First-principles data

| compound | space group | system | theory | remark | result | measured |
|---|---|---|---|---|---|---|
| B2 MoW | No. 221 | - | DFT (PBEsol) | - | elastic stiffness constant C<sub>44</sub> 128.8 GPa; ν<sub>VRH</sub> 0.297; longitudinal wave velocity of the polycrystalline aggregate 5.748 km s⁻¹; polycrystalline transverse sound velocity 3.090 km s⁻¹; Debye characteristic temperature from elastic data 411.7 K | - |
| monoclinic IrPd<sub>2</sub>PtSi<sub>4</sub> | No. 6 | - | DFT (PBE) | doubtful: the k-mesh, or the interpolation on it, may be too coarse | D(E) averaged from about 0.2 eV below to about 0.2 eV above E<sub>F</sub> 0.261 states/eV per atom | - |
| orthorhombic O<sub>3</sub>RuSr | No. 74 | 5 GPa | DFT (PBEsol) | - | volume per atom 11.6 Å³/atom | O3RuSr (Pnma) at ambient pressure: volume 12.08 Å³/atom (diffraction) |
| tetragonal Cd<sub>2</sub>SeTe | No. 115 | -4.5% equibiaxial strain in (001) | PW91 | - | E<sub>strained</sub> − E<sub>unstrained</sub> 18.34 meV per atom; average in-plane stress (tensile positive) -2.049 GPa | - |
| rock-salt InN | Fm-3m | - | r2SCAN meta-GGA | - | G<sub>Hill</sub> 109.3 GPa; Hill Young's modulus E<sub>H</sub> 274.2 GPa; elastic stiffness constant C<sub>11</sub> 293.1 GPa; elastic stiffness constant C<sub>12</sub> 132.1 GPa; elastic stiffness constant C<sub>44</sub> 134.2 GPa | - |
| Se<sub>2</sub>V | - | nanosheet | DFT (PBE) | - | D(E) averaged from about 0.2 eV below to about 0.2 eV above E<sub>F</sub> 0.496 states/eV per atom; spin polarisation in the vicinity of the Fermi level -11.38 %; largest local spin magnetic moment μ<sub>spin</sub> 0.687 Bohr magnetons | - |
| tetragonal NdOSbZn | No. 129 | +1.5% equibiaxial strain in (001) | DFT-LDA | - | strain perpendicular to the (001) plane -1.727 % | - |
| orthorhombic Cr<sub>2</sub>Mg<sub>3</sub>O<sub>7</sub> | No. 63 | - | PBE+U | - | volume per atom 10.3 Å³/atom | - |